First-principles data

Task: estimate the vdW-DF2 result for wurtzite InAs (P63mc) (-0.8% uniaxial strain along [0001]).
Answer: calculated energy gap 0.00 eV
Measurements on InAs (wurtzite, P63mc) find a band gap of 0.48 eV (nanostructure, 10 K, polarized photocurrent spectroscopy).

Q: What does RS-DDH give for TiCs2Se3 (Cmcm) (biaxial ε_∥ = -1%, (010) plane)?
A: The calculated energy gap is 2.17 eV.

Task: estimate the DFT-r2SCAN result for Sc2Sr2O5 (P4/mmm).
Answer: calculated energy gap 2.48 eV

Task: estimate the r²SCAN+D3(BJ) result for Zn3MgHg2S6 (Cm).
Answer: calculated energy gap 1.30 eV

Q: What does AM05 give for Sn3SiO8 (R-3)?
A: The calculated energy gap is 1.22 eV.

Q: What does HISS give for TlLi3 (Fm-3m) (biaxial ε_∥ = -0.5%, (111) plane)?
A: The calculated energy gap is 0.00 eV.

Q: What does DD-RSH-CAM give for ZnCdMg2Te4 (Cm) (ε_[010] = -0.75%, uniaxial)?
A: The calculated energy gap is 2.73 eV.

Q: What does DFT-HSE06 give for Co2Si (Fm-3m)?
A: The calculated energy gap is 0.00 eV.
Experimentally, Co2Si (Pnma) has a band gap of 0 eV (metallic, no gap).

Q: What does HSE12 give for Au2TiHf (P4mm) (biaxial ε_∥ = -1.5%, (001) plane)?
A: The calculated energy gap is 0.00 eV.

Task: estimate the DFT-HSE06 result for AlAuHf (F-43m).
Answer: calculated energy gap 1.04 eV

Q: What does DFT-HSE06 give for Cd2SrO3 (P-3m1)?
A: The calculated energy gap is 2.01 eV.

Task: estimate the DFT-HSE06 result for SrSi (R-3m) (same cell size and shape as SrAl).
Answer: calculated energy gap 0.00 eV

Task: estimate the DD-r²SCANH result for HfBaF6 (R-3m).
Answer: calculated energy gap 12.39 eV

Task: estimate the DFT (LDA) result for MnCu5 (Cmmm).
Answer: calculated energy gap 0.00 eV

Q: What does r²SCAN+rVV10 give for Co2Zr2Ca (I4/mmm)?
A: The calculated energy gap is 0.00 eV.

Q: What does DFT-PBEsol give for SnCd4Te5 (Immm) (same cell size and shape as Pb4SnTe5)?
A: The calculated energy gap is 0.00 eV.

Task: estimate the HISS result for Nb3W5 (P-4m2) (same cell size and shape as W5Mo3).
Answer: calculated energy gap 0.00 eV

Task: estimate the r²SCAN0 result for Nb2WO8 (Cm).
Answer: calculated energy gap 4.13 eV

Q: What does DFT-r2SCAN give for BiTlNa2I4Br2 (P1)?
A: The calculated energy gap is 2.75 eV.

Task: estimate the M06-SX result for 3R delafossite CuYO2.
Answer: calculated energy gap 4.34 eV
Experimentally, CuYO2 (phase not stated) has an optical gap of 3.5 eV.

Q: What does DFT-HSE06 give for Ni2SrSi2 (I4/mmm) (biaxial ε_∥ = -1.2%, (001) plane)?
A: The calculated energy gap is 0.00 eV.

Task: estimate the DFT-HSE06 result for Cu2SiS3 (Cmc2_1) ((001) plane strained biaxially by -3%, remaining dimensions unchanged).
Answer: calculated energy gap 2.35 eV
Measurements on unstrained Cu2SiS3 (phase not stated) find a band gap of 2.56 eV.

Q: What does optB88-vdW+U give for MgZnCdSe2Te (Cm)?
A: The calculated energy gap is 0.56 eV.

Task: estimate the DFT-HSE06 result for MoW2Ta (C2/m).
Answer: calculated energy gap 0.00 eV

Task: estimate the r²SCAN+rVV10 result for CuNiSc (Cmcm).
Answer: calculated energy gap 0.00 eV

Task: estimate the vdW-DF3-opt2 result for ZnAg3La4 (P4/mmm) (under 4 GPa).
Answer: calculated energy gap 0.00 eV

Q: What does HISS+SOC give for ThSe2Cl2 (C2/m)?
A: The calculated energy gap is 2.27 eV.

Task: estimate the TM result for InAsO4 (Cmcm).
Answer: calculated energy gap 1.71 eV

Q: What does DFT-HSE06 give for TiTaSiC3 (P3m1)?
A: The calculated energy gap is 0.00 eV.

Task: estimate the DFT-PBEsol result for Pb3Co2Mn (Cmmm).
Answer: calculated energy gap 0.00 eV

Task: estimate the sX-LDA result for AuNiBa2As2 (P-6m2).
Answer: calculated energy gap 0.00 eV

Task: estimate the DFT-PBEsol result for RbNiPF6 (P3).
Answer: calculated energy gap 0.80 eV